Relaxed structures from a DFT study of Rh on Ta's site in Ta3N5 (Cmcm)

They can include metastable forms and reference structures, such as a clean host or a free molecule. Learned potentials proposed many of the starting structures, and made any amorphous part.

A periodic cell (N100RhTa59, charge +5, atomic moments summing to 0.8 μB), relaxed in r2SCAN with forces of up to 0.13 eV/Å left:
160
Lattice="5.8084 -5.1308 10.2984 5.8084 -5.1308 -10.2984 13.553 5.1308 0" pbc="T T T"
Ta 15.486 -1.371 -9.689
N 13.543 -1.95 -9.537
N 5.814 -4.666 -9.044
Ta 9.658 -3.1 -7.71
Ta 13.514 -3.122 -7.732
N 11.585 -2.421 -7.731
N 15.461 -2.447 -7.739
N 13.558 -4.657 -6.383
N 9.692 -4.633 -6.369
N 15.532 0.489 -6.351
N 5.899 -4.651 -6.263
N 21.322 -1.925 -5.953
Ta 19.363 -1.483 -6.039
N 13.521 -1.978 -5.934
N 9.655 -1.941 -5.901
N 17.393 -1.917 -5.943
Ta 9.699 -6.49 -5.767
N 5.766 -2.086 -5.8
Ta 15.441 -1.378 -5.788
Ta 7.751 -1.319 -5.794
Ta 11.602 -1.343 -5.79
Ta 9.756 -3.767 -4.532
Ta 13.561 -3.773 -4.543
Rh 6.042 -3.7 -4.544
Ta 17.427 -3.688 -4.527
Ta 15.251 1.357 -4.495
N 11.625 -3.16 -4.41
N 15.495 -3.16 -4.404
N 7.77 -3.114 -4.396
N 19.361 -2.838 -4.402
N 13.457 1.934 -4.401
N 17.48 0.787 -4.081
N 9.707 -5.608 -3.928
N 13.554 -5.618 -3.931
N 7.728 -0.453 -3.948
N 11.556 -0.474 -3.946
N 15.238 -0.518 -3.935
N 18.275 -0.012 -3.819
N 15.575 2.457 -2.729
N 11.613 -7.85 -2.578
Ta 9.683 -7.145 -2.571
Ta 13.548 -7.14 -2.583
N 9.653 -2.675 -2.619
N 13.527 -2.718 -2.588
N 17.392 -2.702 -2.56
N 21.296 -2.686 -2.551
N 5.764 -2.614 -2.634
Ta 11.601 -1.991 -2.584
Ta 15.438 -2.021 -2.573
Ta 7.72 -1.934 -2.556
N 11.609 2.494 -2.589
Ta 13.536 3.153 -2.577
Ta 3.898 -1.82 -2.459
Ta 19.339 -2.114 -2.367
N 11.631 -0.455 -1.251
N 19.377 -0.475 -1.315
N 9.664 -5.604 -1.236
N 13.526 -5.605 -1.226
N 17.369 -5.593 -1.218
N 21.314 -5.592 -1.218
N 15.539 -0.475 -1.245
N 3.883 -0.428 -1.187
N 7.732 -0.443 -1.234
N 9.697 -8.284 -0.757
N 13.548 -8.271 -0.76
N 3.873 -3.131 -0.759
N 7.719 -3.135 -0.797
N 11.583 -3.132 -0.782
N 9.677 1.995 -0.78
N 13.587 1.989 -0.814
N 19.351 -3.199 -0.748
N 15.449 -3.149 -0.748
Ta 11.615 1.396 -0.652
Ta 11.634 -8.863 -0.614
Ta 13.508 -3.751 -0.628
Ta 17.348 -3.769 -0.592
Ta 21.354 -3.762 -0.592
Ta 5.805 -3.733 -0.639
Ta 9.657 -3.742 -0.647
Ta 7.733 1.418 -0.625
Ta 15.519 1.363 -0.631
Ta 9.676 -6.468 0.601
Ta 13.525 -6.466 0.613
Ta 17.417 -6.486 0.629
Ta 15.484 -1.374 0.612
Ta 7.731 -1.341 0.611
Ta 11.608 -1.348 0.594
Ta 13.557 3.76 0.563
N 5.804 -1.982 0.74
N 9.663 -1.948 0.728
N 13.541 -1.945 0.745
Ta 3.87 -1.358 0.677
Ta 19.372 -1.37 0.665
N 11.626 3.171 0.749
N 11.606 -7.11 0.763
N 15.462 -7.094 0.768
N 17.433 -1.957 0.762
N 21.304 -1.969 0.759
N 15.489 3.173 0.766
N 5.824 -4.645 1.177
N 9.672 -4.618 1.202
N 13.503 -4.624 1.221
N 17.396 -4.633 1.237
N 21.317 -4.647 1.243
N 3.857 0.501 1.241
N 7.708 0.5 1.209
N 11.586 0.503 1.195
N 15.505 0.495 1.195
Ta 9.685 -3.065 2.524
Ta 11.54 1.994 2.542
Ta 15.551 1.999 2.546
Ta 11.63 -8.28 2.555
N 9.697 -7.544 2.567
N 13.514 -7.536 2.599
Ta 5.843 -3.115 2.563
Ta 13.523 -3.072 2.554
Ta 17.4 -3.081 2.578
Ta 21.323 -3.135 2.584
N 3.896 -2.438 2.555
N 7.746 -2.402 2.558
N 11.602 -2.376 2.558
N 15.475 -2.4 2.569
N 19.39 -2.405 2.578
N 13.551 2.689 2.553
N 5.85 -4.652 3.898
N 9.691 -4.619 3.874
N 13.483 -4.62 3.907
N 17.383 -4.62 3.916
N 11.601 0.52 3.929
N 15.468 0.528 3.927
Ta 9.669 -6.416 4.387
N 5.813 -1.994 4.378
N 9.679 -2.019 4.412
N 13.531 -1.945 4.377
N 17.417 -1.926 4.382
N 21.358 -2.03 4.496
Ta 7.749 -1.373 4.527
Ta 11.611 -1.329 4.539
Ta 15.462 -1.322 4.53
Ta 19.354 -1.347 4.505
Ta 5.808 -3.752 5.768
Ta 17.323 -3.759 5.757
Ta 9.677 -3.747 5.789
Ta 13.516 -3.725 5.767
Ta 15.478 1.441 5.77
N 7.742 -3.176 5.911
N 3.856 -3.149 5.903
N 11.596 -3.13 5.914
N 15.446 -3.102 5.903
N 9.693 -5.708 6.276
N 19.345 -0.489 6.345
N 11.669 -0.422 6.374
N 15.409 -0.415 6.37
N 9.672 -2.713 7.715
N 13.533 -2.663 7.721
Ta 11.609 -1.973 7.717
Ta 15.468 -1.963 7.715
N 19.383 -0.463 9.06
N 11.606 -3.12 9.538
Ta 9.679 -3.67 9.729

A periodic cell (N50RhTa29, charge +6), relaxed in HSE06 with forces of up to 0.33 eV/Å left:
80
Lattice="0 -10.2616 0 0 0 10.2984 -9.6807 -5.1308 0" pbc="T T T"
Ta -7.734 -11.623 0.622
Ta -3.894 -11.62 0.596
Ta -9.641 -6.503 0.63
Ta -5.748 -6.483 0.603
Ta -1.932 -6.509 0.667
N -1.926 -1.981 0.739
N -9.667 -12.274 0.77
N -5.823 -12.246 0.756
N -7.703 -7.115 0.75
N -3.837 -7.117 0.774
N -9.65 -14.931 1.237
N -7.653 -9.771 1.206
N -3.818 -9.777 1.205
N -5.849 -4.644 1.196
N -2.014 -4.636 1.215
Ta -9.652 -13.399 2.539
Ta -7.63 -8.253 2.529
N -9.663 -7.542 2.537
Ta -2.021 -3.107 2.523
N -7.772 -12.669 2.591
Ta -3.814 -8.287 2.594
N -5.731 -7.592 2.592
N -1.887 -7.52 2.57
Ta -5.827 -3.126 2.553
N -3.898 -2.445 2.555
N -3.815 -9.784 3.94
N -7.794 -9.734 3.926
N -5.726 -4.656 3.909
N -1.852 -4.6 3.901
N -9.617 -14.9 4.118
N -7.7 -7.067 4.341
Ta -9.649 -6.638 4.265
N -5.825 -12.24 4.382
Ta -1.903 -6.391 4.418
N -1.949 -1.99 4.373
Ta -7.706 -11.565 4.486
Ta -3.888 -11.627 4.503
N -0.006 -7.251 4.501
N -3.762 -7.177 4.498
Ta -5.755 -6.487 4.491
Rh -9.33 -13.954 5.732
N -7.668 -13.384 5.844
Ta -4.098 -8.896 5.801
Ta -7.817 -8.838 5.768
Ta -5.671 -3.804 5.759
Ta -1.9 -3.699 5.789
N -5.884 -8.332 5.896
N -9.676 -7.97 5.895
N -3.817 -3.185 5.902
N -4.05 -10.787 6.346
N -7.86 -10.698 6.335
N -1.858 -9.586 6.296
N -1.858 -5.659 6.282
N -5.778 -5.642 6.332
N -1.065 -10.33 6.54
N -5.856 -12.956 7.647
N -3.752 -7.793 7.55
N -0.016 -7.781 7.612
Ta -3.906 -12.263 7.728
Ta -7.758 -12.154 7.743
N -7.712 -7.784 7.744
Ta -5.773 -7.103 7.749
N -1.946 -2.691 7.723
Ta -1.89 -6.935 7.825
Ta -9.666 -7.227 7.945
N -9.645 -5.611 9.033
N -7.724 -10.715 9.079
N -3.828 -10.742 9.069
N -5.775 -5.609 9.073
N -1.894 -5.563 9.11
N -7.769 -13.375 9.5
N -9.66 -8.313 9.539
N -5.72 -8.284 9.492
N -1.895 -8.241 9.529
N -3.915 -3.15 9.518
Ta -9.664 -13.985 9.685
Ta -7.634 -8.864 9.684
Ta -3.799 -8.898 9.7
Ta -5.85 -3.745 9.674
Ta -2.01 -3.7 9.729

A periodic cell (N50RhTa29, charge +5, net moment 1 μB), relaxed in HSE06 with forces of up to 0.17 eV/Å left:
80
Lattice="0 -10.2616 0 0 0 10.2984 -9.6807 -5.1308 0" pbc="T T T"
Ta -7.735 -11.626 0.612
Ta -3.888 -11.627 0.598
Ta -9.633 -6.499 0.621
Ta -5.748 -6.484 0.607
Ta -1.923 -6.518 0.675
N -1.918 -1.982 0.742
N -9.662 -12.275 0.76
N -5.817 -12.247 0.757
N -7.7 -7.111 0.755
N -3.836 -7.118 0.781
N -9.655 -14.93 1.211
N -7.655 -9.775 1.21
N -3.82 -9.782 1.208
N -5.838 -4.646 1.202
N -2.007 -4.641 1.224
Ta -7.628 -8.261 2.535
N -9.66 -7.537 2.529
Ta -2.016 -3.104 2.528
Ta -9.641 -13.422 2.561
N -7.769 -12.676 2.59
Ta -3.813 -8.289 2.597
N -5.731 -7.599 2.594
N -1.883 -7.533 2.57
Ta -5.831 -3.123 2.555
N -3.894 -2.447 2.558
N -3.814 -9.788 3.944
N -7.813 -9.747 3.929
N -5.727 -4.652 3.911
N -1.851 -4.601 3.902
N -9.558 -14.92 4.056
Ta -9.638 -6.619 4.248
N -7.694 -7.075 4.336
N -5.823 -12.241 4.379
Ta -1.902 -6.391 4.42
N -1.946 -1.992 4.374
Ta -7.718 -11.587 4.511
Ta -3.891 -11.635 4.51
N -3.766 -7.178 4.497
N -0.014 -7.241 4.491
Ta -5.759 -6.479 4.5
Rh -9.399 -13.95 5.739
Ta -4.103 -8.902 5.803
Ta -7.823 -8.84 5.76
Ta -5.721 -3.784 5.76
Ta -1.91 -3.686 5.791
N -7.691 -13.352 5.889
N -5.888 -8.331 5.9
N -9.675 -7.963 5.899
N -3.833 -3.186 5.9
N -1.856 -9.507 6.216
N -7.845 -10.691 6.347
N -1.865 -5.658 6.282
N -5.804 -5.633 6.335
N -4.058 -10.79 6.351
N -1.086 -10.28 6.464
N -3.756 -7.799 7.549
N -5.827 -12.967 7.676
Ta -3.907 -12.269 7.726
Ta -7.757 -12.189 7.728
N -7.71 -7.785 7.749
N -0.015 -7.752 7.665
Ta -5.774 -7.104 7.75
N -1.945 -2.709 7.726
Ta -1.877 -6.935 7.832
Ta -9.664 -7.235 7.942
N -9.648 -5.608 9.008
N -7.715 -10.719 9.08
N -3.825 -10.744 9.074
N -5.764 -5.611 9.076
N -1.877 -5.565 9.117
N -7.755 -13.384 9.504
N -9.655 -8.315 9.541
N -5.721 -8.284 9.495
N -1.906 -8.242 9.536
N -3.899 -3.152 9.534
Ta -9.665 -13.975 9.673
Ta -7.634 -8.879 9.681
Ta -3.803 -8.9 9.703
Ta -5.837 -3.743 9.674
Ta -2.003 -3.705 9.737

A periodic cell (N50RhTa29, charge +4), relaxed in HSE06 with forces of up to 0.71 eV/Å left:
80
Lattice="0 -10.2616 0 0 0 10.2984 -9.6807 -5.1308 0" pbc="T T T"
Ta -7.739 -11.632 0.604
Ta -3.881 -11.634 0.6
Ta -9.624 -6.505 0.615
Ta -5.743 -6.489 0.613
Ta -1.906 -6.532 0.685
N -1.913 -1.986 0.742
N -9.656 -12.282 0.755
N -5.814 -12.251 0.759
N -7.694 -7.11 0.756
N -3.83 -7.122 0.79
N -9.655 -14.937 1.194
N -7.663 -9.781 1.211
N -3.83 -9.787 1.213
N -5.83 -4.652 1.208
N -1.987 -4.649 1.227
Ta -7.628 -8.271 2.542
N -9.654 -7.528 2.526
Ta -2.004 -3.106 2.531
Ta -9.629 -13.467 2.609
N -7.768 -12.685 2.598
Ta -3.812 -8.291 2.603
N -5.73 -7.607 2.593
N -1.874 -7.55 2.58
Ta -5.832 -3.123 2.555
N -3.886 -2.451 2.557
N -7.827 -9.756 3.929
N -3.818 -9.792 3.949
N -5.728 -4.648 3.916
N -1.856 -4.608 3.898
N -9.51 -14.933 4.034
Ta -9.628 -6.588 4.249
N -7.687 -7.081 4.329
N -5.812 -12.231 4.362
Ta -1.908 -6.394 4.431
N -1.941 -2.004 4.369
Ta -7.719 -11.614 4.528
Ta -3.887 -11.646 4.515
N -3.776 -7.173 4.492
N -0.024 -7.241 4.507
Ta -5.762 -6.471 4.511
Ta -7.832 -8.845 5.747
Rh -9.477 -13.907 5.808
Ta -4.112 -8.913 5.801
Ta -5.778 -3.758 5.759
Ta -1.921 -3.678 5.789
N -7.681 -13.321 5.895
N -5.904 -8.323 5.902
N -9.675 -7.956 5.906
N -3.839 -3.176 5.895
N -1.88 -9.376 6.085
N -1.875 -5.657 6.289
N -5.826 -5.621 6.339
N -4.077 -10.79 6.358
N -7.823 -10.688 6.358
N -1.131 -10.188 6.36
N -3.765 -7.804 7.552
N -5.801 -12.974 7.705
Ta -3.9 -12.273 7.72
Ta -7.744 -12.219 7.708
N -0.011 -7.733 7.696
Ta -5.778 -7.105 7.745
N -1.942 -2.729 7.731
N -7.709 -7.788 7.757
Ta -1.883 -6.942 7.831
Ta -9.663 -7.239 7.937
N -9.65 -5.609 8.989
N -7.692 -10.724 9.083
N -3.815 -10.749 9.078
N -5.752 -5.615 9.079
N -1.884 -5.576 9.121
N -7.745 -13.398 9.501
N -9.65 -8.322 9.541
N -5.717 -8.284 9.498
N -1.909 -8.246 9.541
N -3.888 -3.155 9.547
Ta -9.663 -13.971 9.673
Ta -7.629 -8.893 9.677
Ta -3.803 -8.906 9.705
Ta -5.827 -3.748 9.676
Ta -1.997 -3.714 9.739

A periodic cell (N50RhTa29, charge +3, net moment 1 μB), relaxed in HSE06 with forces of up to 0.79 eV/Å left:
80
Lattice="0 -10.2616 0 0 0 10.2984 -9.6807 -5.1308 0" pbc="T T T"
Ta -7.735 -11.619 0.583
Ta -3.879 -11.632 0.592
Ta -9.619 -6.481 0.607
Ta -5.752 -6.484 0.6
N -5.812 -12.248 0.746
Ta -1.932 -6.512 0.671
N -1.904 -1.973 0.737
N -9.665 -12.25 0.764
N -7.697 -7.103 0.757
N -3.846 -7.118 0.779
N -9.653 -14.913 1.206
N -7.68 -9.77 1.202
N -3.844 -9.785 1.211
N -5.833 -4.651 1.201
N -1.994 -4.635 1.222
Ta -7.625 -8.264 2.549
N -9.651 -7.518 2.542
Ta -2.005 -3.093 2.526
N -3.882 -2.44 2.547
Ta -9.65 -13.384 2.591
N -7.748 -12.698 2.579
Ta -3.817 -8.296 2.616
N -5.734 -7.605 2.594
N -1.912 -7.535 2.557
Ta -5.828 -3.126 2.558
N -7.743 -9.746 3.937
N -5.719 -4.659 3.91
N -1.864 -4.584 3.891
N -9.678 -14.902 4.016
N -3.768 -9.797 3.961
N -7.688 -7.051 4.34
Ta -9.637 -6.593 4.261
N -5.811 -12.258 4.359
N -0.009 -7.078 4.37
Ta -1.881 -6.374 4.411
N -1.943 -1.996 4.375
Ta -7.742 -11.629 4.535
Ta -3.891 -11.648 4.527
N -3.769 -7.188 4.493
Ta -5.739 -6.475 4.512
Rh -9.653 -13.92 5.692
Ta -7.81 -8.855 5.741
Ta -4.055 -8.912 5.823
Ta -5.819 -3.755 5.767
Ta -1.932 -3.683 5.792
N -7.699 -13.337 5.895
N -5.86 -8.362 5.91
N -9.672 -7.983 5.893
N -3.846 -3.176 5.902
N -5.831 -5.633 6.335
N -1.891 -5.649 6.281
N -4.102 -10.802 6.358
N -7.847 -10.687 6.364
N -1.71 -9.63 6.384
N -0.896 -10.428 6.628
N -3.753 -7.81 7.56
N -5.803 -12.988 7.712
Ta -7.782 -12.257 7.655
Ta -3.913 -12.286 7.708
N -7.717 -7.76 7.735
N -0.043 -7.73 7.677
Ta -5.78 -7.107 7.739
N -1.939 -2.752 7.731
Ta -1.877 -6.941 7.819
Ta -9.671 -7.182 7.886
N -9.627 -5.59 9.032
N -7.708 -10.724 9.069
N -3.807 -10.746 9.071
N -5.749 -5.61 9.071
N -1.874 -5.565 9.114
N -7.755 -13.39 9.493
N -9.649 -8.286 9.51
N -5.73 -8.288 9.485
N -1.916 -8.239 9.549
N -3.883 -3.152 9.547
Ta -9.667 -13.964 9.691
Ta -7.654 -8.893 9.66
Ta -3.809 -8.905 9.702
Ta -5.828 -3.736 9.668
Ta -1.978 -3.697 9.721

A periodic cell (N50RhTa29, charge +2), relaxed in HSE06 with forces of up to 0.13 eV/Å left:
80
Lattice="0 -10.2616 0 0 0 10.2984 -9.6807 -5.1308 0" pbc="T T T"
Ta -7.74 -11.625 0.59
Ta -3.875 -11.639 0.593
Ta -9.611 -6.476 0.607
Ta -5.75 -6.493 0.599
N -5.81 -12.251 0.748
Ta -1.918 -6.52 0.676
N -1.899 -1.975 0.735
N -9.663 -12.246 0.761
N -7.694 -7.104 0.755
N -3.843 -7.125 0.785
N -9.657 -14.911 1.202
N -7.696 -9.77 1.201
N -3.843 -9.793 1.213
N -5.827 -4.66 1.2
N -1.973 -4.639 1.225
N -9.647 -7.507 2.539
Ta -1.994 -3.09 2.53
N -3.873 -2.446 2.537
N -7.748 -12.713 2.58
Ta -7.63 -8.265 2.559
Ta -3.818 -8.3 2.621
N -5.736 -7.611 2.593
N -1.912 -7.554 2.564
Ta -5.834 -3.129 2.554
Ta -9.658 -13.422 2.654
N -7.718 -9.747 3.943
N -5.715 -4.666 3.907
N -1.865 -4.585 3.894
N -9.67 -14.908 3.997
N -3.769 -9.811 3.958
N -5.801 -12.266 4.341
N -7.685 -7.057 4.343
N -0.009 -7.013 4.349
Ta -9.635 -6.554 4.252
Ta -1.881 -6.375 4.423
N -1.938 -1.999 4.366
Ta -3.896 -11.666 4.521
N -3.776 -7.197 4.488
Ta -5.741 -6.476 4.524
Ta -7.749 -11.646 4.553
Ta -7.798 -8.846 5.737
Ta -4.034 -8.939 5.823
Rh -0.066 -8.716 5.761
Ta -5.818 -3.753 5.759
Ta -1.922 -3.666 5.784
N -7.669 -13.332 5.885
N -5.85 -8.363 5.921
N -9.666 -7.961 5.895
N -3.837 -3.171 5.9
N -1.765 -9.62 6.247
N -5.815 -5.637 6.342
N -1.898 -5.635 6.288
N -4.148 -10.817 6.353
N -7.859 -10.683 6.37
N -0.945 -10.371 6.618
Ta -7.776 -12.268 7.643
N -3.743 -7.829 7.564
N -5.792 -13.004 7.72
Ta -3.913 -12.29 7.705
N -7.719 -7.746 7.739
N -0.041 -7.709 7.7
Ta -5.781 -7.118 7.733
N -1.938 -2.754 7.736
Ta -1.871 -6.944 7.817
Ta -0.002 -2.028 7.877
N -9.617 -5.582 9.036
N -3.803 -10.751 9.067
N -7.696 -10.729 9.069
N -5.743 -5.616 9.071
N -1.883 -5.571 9.117
N -7.75 -13.392 9.493
N -9.649 -8.277 9.503
N -5.729 -8.295 9.484
N -1.917 -8.246 9.555
N -3.877 -3.156 9.552
Ta -9.665 -13.958 9.708
Ta -7.66 -8.898 9.657
Ta -3.807 -8.91 9.705
Ta -5.825 -3.741 9.668
Ta -1.969 -3.703 9.72

A periodic cell (N50RhTa29, charge +1, net moment 1 μB), relaxed in HSE06 with forces of up to 0.33 eV/Å left:
80
Lattice="0 -10.2616 0 0 0 10.2984 -9.6807 -5.1308 0" pbc="T T T"
Ta -7.743 -11.605 0.597
Ta -3.877 -11.635 0.597
Ta -9.623 -6.463 0.609
Ta -5.761 -6.493 0.593
Ta -1.915 -6.514 0.675
N -1.902 -1.964 0.738
N -9.663 -12.22 0.758
N -5.811 -12.243 0.753
N -7.708 -7.096 0.763
N -3.852 -7.118 0.788
N -9.664 -14.894 1.201
N -3.853 -9.786 1.209
N -7.729 -9.749 1.209
N -5.829 -4.659 1.207
N -1.957 -4.628 1.223
Ta -1.964 -3.073 2.541
N -3.871 -2.443 2.537
Ta -9.656 -13.405 2.637
N -7.741 -12.7 2.576
Ta -3.835 -8.291 2.619
Ta -7.672 -8.239 2.588
N -5.755 -7.605 2.607
N -9.659 -7.456 2.591
N -1.916 -7.548 2.562
Ta -5.832 -3.132 2.554
N -3.788 -9.822 3.944
N -7.709 -9.741 3.946
N -5.728 -4.682 3.919
N -1.869 -4.592 3.886
N -9.649 -14.876 3.968
N -5.803 -12.275 4.34
N -7.702 -7.048 4.386
N -0.003 -6.989 4.354
Ta -9.668 -6.506 4.381
Ta -1.881 -6.382 4.423
N -1.955 -2.031 4.373
Ta -3.901 -11.677 4.512
N -3.769 -7.208 4.481
Ta -5.735 -6.51 4.544
Ta -7.743 -11.64 4.564
Rh -0.084 -8.703 5.727
Ta -3.899 -8.986 5.832
Ta -7.753 -8.844 5.755
Ta -5.819 -3.762 5.75
Ta -1.918 -3.692 5.783
N -7.673 -13.334 5.89
N -5.797 -8.361 5.935
N -9.666 -8.053 5.919
N -3.844 -3.175 5.908
N -1.767 -9.666 6.172
N -1.912 -5.65 6.293
N -4.175 -10.827 6.351
N -7.811 -10.69 6.376
N -0.848 -10.511 6.378
N -5.805 -5.635 6.356
Ta -7.77 -12.273 7.648
N -3.742 -7.831 7.603
N -5.798 -13.004 7.729
Ta -3.921 -12.294 7.711
N -7.729 -7.73 7.729
N -0.036 -7.723 7.71
Ta -5.774 -7.145 7.71
N -1.947 -2.742 7.731
Ta -1.873 -6.97 7.819
Ta -0.031 -1.989 7.828
N -9.622 -5.567 9.043
N -7.71 -10.715 9.075
N -3.814 -10.746 9.067
N -5.748 -5.617 9.075
N -1.881 -5.571 9.11
N -7.746 -13.385 9.502
N -5.746 -8.292 9.489
N -9.662 -8.25 9.49
N -1.918 -8.239 9.573
N -3.874 -3.156 9.555
Ta -9.664 -13.961 9.686
Ta -7.689 -8.88 9.66
Ta -3.816 -8.9 9.693
Ta -5.822 -3.751 9.669
Ta -1.955 -3.702 9.719

A periodic cell (N50RhTa29), relaxed in HSE06 with forces of up to 0.18 eV/Å left:
80
Lattice="0 -10.2616 0 0 0 10.2984 -9.6807 -5.1308 0" pbc="T T T"
Ta -7.721 -11.614 0.601
Ta -3.868 -11.63 0.607
Ta -9.678 -6.492 0.636
Ta -5.803 -6.5 0.605
Ta -1.952 -6.486 0.605
N 0 -7.079 0.747
N -5.803 -12.238 0.764
N -7.743 -7.102 0.769
N -3.877 -7.109 0.762
N -1.937 -1.97 0.771
N -7.739 -9.771 1.218
N -3.873 -9.779 1.212
N -5.809 -4.648 1.212
N -1.951 -4.64 1.216
N -0.001 -9.768 1.264
Ta -0.009 -8.187 2.496
N -7.742 -12.692 2.568
Ta -7.758 -8.252 2.566
Ta -3.885 -8.258 2.574
N -5.804 -7.573 2.575
N -1.944 -7.556 2.564
Ta -5.818 -3.124 2.573
Ta -1.947 -3.118 2.572
N -3.881 -2.442 2.578
N -0.001 -2.444 2.576
N -7.747 -9.785 3.94
N -3.856 -9.795 3.929
N -5.82 -4.664 3.93
N -1.929 -4.653 3.938
N 0.001 -9.747 3.993
N -5.822 -12.265 4.398
N -7.737 -7.115 4.389
N -3.863 -7.133 4.4
N -0.002 -7.105 4.358
N -1.947 -1.982 4.387
Ta -7.751 -11.645 4.536
Ta -3.878 -11.648 4.529
Ta -5.799 -6.516 4.528
Ta -1.928 -6.514 4.537
Ta -9.675 -6.604 4.635
Rh -0.003 -8.873 5.578
Ta -7.719 -8.91 5.772
Ta -3.845 -8.91 5.775
Ta -5.833 -3.775 5.774
Ta -1.956 -3.777 5.773
N -7.813 -13.418 5.926
N -9.675 -8.295 5.905
N -5.786 -8.315 5.917
N -1.865 -8.284 5.923
N -3.887 -3.183 5.911
N -7.735 -10.75 6.373
N -3.872 -10.759 6.361
N -9.675 -5.636 6.352
N -5.815 -5.628 6.359
N -1.948 -5.618 6.371
N -5.82 -12.976 7.698
Ta -7.769 -12.286 7.721
Ta -3.868 -12.286 7.721
N -7.738 -7.819 7.72
N -3.855 -7.846 7.701
Ta -5.792 -7.154 7.721
Ta -1.888 -7.151 7.725
Ta -9.672 -7.071 7.701
N -1.934 -2.682 7.714
N -9.677 -12.913 7.806
N -7.742 -10.731 9.082
N -3.875 -10.745 9.074
N -9.679 -5.594 9.106
N -5.798 -5.613 9.073
N -1.927 -5.601 9.08
N -7.733 -13.409 9.55
N -9.679 -8.261 9.541
N -5.803 -8.277 9.53
N -1.94 -8.279 9.549
N -3.872 -3.148 9.528
Ta -7.758 -8.872 9.668
Ta -3.872 -8.889 9.673
Ta 0 -8.869 9.658
Ta -5.812 -3.761 9.676
Ta -1.928 -3.746 9.672

A periodic cell (N50RhTa29, charge -1, net moment 1 μB), relaxed in HSE06 with forces of up to 0.15 eV/Å left:
80
Lattice="0 -10.2616 0 0 0 10.2984 -9.6807 -5.1308 0" pbc="T T T"
Ta -7.739 -11.629 0.602
Ta -3.866 -11.639 0.61
Ta -9.679 -6.502 0.636
Ta -5.807 -6.511 0.612
Ta -1.933 -6.503 0.605
N 0 -7.104 0.748
N -5.806 -12.245 0.761
N -7.746 -7.11 0.766
N -3.875 -7.115 0.76
N -1.939 -1.979 0.768
N -7.751 -9.785 1.22
N -3.877 -9.787 1.215
N -0.004 -9.78 1.245
N -5.811 -4.656 1.214
N -1.937 -4.655 1.217
N -7.745 -12.689 2.574
Ta -7.772 -8.26 2.576
Ta -3.891 -8.254 2.571
Ta -0.014 -8.237 2.57
N -5.815 -7.579 2.57
N -1.943 -7.559 2.572
Ta -5.818 -3.121 2.574
Ta -1.937 -3.126 2.579
N -0.004 -2.459 2.563
N -3.874 -2.447 2.574
N -7.751 -9.793 3.939
N -3.869 -9.794 3.924
N -0.001 -9.751 3.937
N -5.811 -4.663 3.923
N -1.933 -4.662 3.937
N -5.801 -12.255 4.379
N -7.751 -7.107 4.383
N -3.882 -7.123 4.379
N -0.002 -7.097 4.395
N -1.929 -1.978 4.384
Ta -7.741 -11.663 4.541
Ta -3.859 -11.648 4.53
Ta -5.815 -6.511 4.531
Ta -1.937 -6.529 4.545
Ta -9.674 -6.47 4.61
Rh -0.003 -8.838 5.695
Ta -7.741 -8.906 5.76
Ta -3.858 -8.904 5.759
Ta -5.821 -3.773 5.766
Ta -1.931 -3.771 5.761
N -7.735 -13.422 5.905
N -9.673 -8.307 5.918
N -5.803 -8.298 5.915
N -1.94 -8.289 5.913
N -3.865 -3.166 5.91
N -7.72 -10.753 6.374
N -3.868 -10.756 6.362
N -9.671 -5.625 6.381
N -5.804 -5.625 6.362
N -1.949 -5.62 6.374
N -5.797 -12.977 7.715
Ta -7.746 -12.302 7.694
Ta -3.855 -12.288 7.716
N -7.736 -7.834 7.733
N -3.872 -7.847 7.722
Ta -5.793 -7.157 7.72
Ta -1.901 -7.171 7.698
Ta -9.667 -7.102 7.703
N -1.928 -2.694 7.725
N -9.673 -12.944 7.755
N -7.74 -10.748 9.075
N -3.868 -10.75 9.076
N -9.675 -5.61 9.102
N -5.8 -5.619 9.076
N -1.928 -5.617 9.075
N -7.734 -13.422 9.535
N -9.678 -8.279 9.54
N -5.808 -8.289 9.537
N -1.936 -8.292 9.535
N -3.865 -3.158 9.532
Ta -9.679 -14.018 9.668
Ta -7.757 -8.895 9.669
Ta -3.874 -8.893 9.672
Ta -5.808 -3.764 9.677
Ta -1.927 -3.766 9.673
